First-principles data

According to GW (G0W0@PBE), Li2TaNbO6 (R-3) (+3.6% biaxial strain in the (0001) plane) has a calculated E$_g$^dir of 3.935 eV.
According to HSEsol, ordered Mg$_{0.5}$Zn$_{0.5}$O (No. 115) (at 5 GPa) has a calculated E$_g$^dir of 3.718 eV. In the lab, Mg0.5Zn0.5O (alloy, P63mc) shows a band gap of 4.5 eV (film).
At the HSE level, MgCd3F8 (Immm) shows a calculated E$_g$^dir of 5.660 eV.
At the GW (G0W0@PBE) level, HfZrO4 (P-4m2) (-1.5% uniaxial strain along [001], other dimensions held) shows a calculated E$_g$^dir of 5.829 eV.
At the LDA (VWN) level, ordered Sc$_{0.8}$Al$_{0.2}$N (No. 71) (remark: doubtful: the gap is so narrow that the bands may be crossed or inverted) shows a calculated E$_g$^dir of 0.703 eV.
According to HSE06@PBE, AlBN$_2$ (No. 6) (+2.4% biaxial strain in the (001) plane, other dimensions held) has a calculated E$_g$^dir of 4.395 eV.
According to GGA-PBEsol, brownmillerite Sr$_2$In$_2$O$_5$ (No. 46) (+1.6% uniaxial strain along [100]) has a calculated E$_g$^dir of 0.914 eV.
At the PW91 level, ordered Zr$_{0.75}$Ti$_{0.25}$O$_2$ (No. 38) shows a calculated E$_g$^dir of 2.888 eV.
According to PBE0, ordered Mg$_{0.2}$Zn$_{0.8}$S (No. 160) (-1.2% uniaxial strain along [11-20]) has a calculated E$_g$^dir of 4.126 eV.
At the HSE06@PBE level, SnC (P63mc) shows a calculated E$_g$^dir of 1.529 eV.
At the DFT-LDA level, ScGa$_2$AlO$_6$ (No. 8) (at 10 GPa) shows a calculated E$_g$^dir of 3.223 eV.
At the DFT-LDA level, ordered In$_{0.5}$Al$_{0.5}$Sb (No. 156) (-1% uniaxial strain along [11-20]) shows a calculated E$_g$^dir of 0.485 eV.
At the HSE level, a 2D sheet of ordered Mg$_{0.5}$Hg$_{0.5}$Cl$_2$ shows a calculated E$_g$^dir of 4.190 eV.
According to revPBE, LaScAl$_2$O$_6$ (No. 123) (at 10 GPa) has a calculated E$_g$^dir of 2.571 eV.
According to HSE06@PBE, 4H-SnS2 (P63mc) has a calculated E$_g$^dir of 2.207 eV. Measurements on SnS2 (P-3m1) find a smallest direct gap of 2.88 eV (optical measurement).
According to HSE06@PBE, MgSn2O3 (Cmc21) has a calculated E$_g$^dir of 3.169 eV.